| compound | symmetry | expt. | theory | formation enthalpy [eV atom⁻¹] |
|---|---|---|---|---|
| Ta₂Te₃Se | Cm | - | r2SCAN+D4 | -0.53 |
| AgGePH₃Br₃ | Cc | - | HSE06 hybrid DFT | -0.38 |
| SrNiO₃ (strontium nickelate) | Pnma | - | r2SCAN+U | -1.87 |
| Sr₃Ba₆Na₄Rb₂Te₁₂ | R3 | - | vdW-DF-cx | -1.46 |
| Pt₃ZnO₇ | R-3 | - | r2SCAN meta-GGA | -0.77 |
| InScB | P-3m1 | - | r2SCAN meta-GGA | -0.55 |
| BeBa₃₅O₃₆ | P3m1 | - | r2SCAN0 | -2.72 |
| InSmSrSeS₃ | Pnma | - | r2SCAN+rVV10 | -1.81 |
| TaS₃ (tantalum trisulfide) | C2/m | - | r2SCAN+rVV10 | -0.95 |
| L10 AuCu | - | formation enthalpy -18 kJ/mol, or -0.0932 eV per atom (at 320 K, by liquid tin solution calorimetry) | r2SCAN meta-GGA | -0.06 |
| zinc-blende GaAs | F-43m | formation enthalpy -17 kcal/mol (298 K) | HSE06 hybrid DFT | -0.45 |
| Ga₁₈La₅Ca₆TlO₆S₃₆ | P1 | - | HSE06 hybrid DFT | -1.51 |
| Tm₆₃Ba | Fm-3m | - | DFT (PBEsol) | 0.04 |
| Pb₂Ti₂N | P-3m1 | - | r2SCAN meta-GGA | -0.77 |
| Al₁₆HgNi₃₁Hf₁₆ | Cm | - | r2SCAN meta-GGA | -0.60 |
| AlMn₃Ti₃Si₂ | P-62m | - | r2SCAN meta-GGA | -0.54 |
| AgNdCl₄ | C2/c | - | r2SCAN+rVV10 | -2.03 |
| h-ScN | P63/mmc | ScN (Fm-3m): formation enthalpy -284.5 kJ/mol, or -1.474 eV/atom (single crystal, 298 K) | r2SCAN meta-GGA | -2.06 |
| HoNaGe₂Te₄ | R-3m | - | r2SCAN+rVV10 | -0.74 |
| Nd₂Li₂Ge₃ | Cmcm | - | r2SCAN meta-GGA | -0.79 |
| Cd₆K₁₂Te₁₁ | Cm | - | r2SCAN+rVV10 | -0.98 |
| RuIr4Pd2Hg2CdGa6 | Pmm2 | - | r2SCAN meta-GGA | -0.40 |
| Nb₂Sc₆C₇ | P4₃32 | - | r2SCAN meta-GGA | -0.65 |
| AlIrRuTi | F-43m | - | r2SCAN meta-GGA | -1.09 |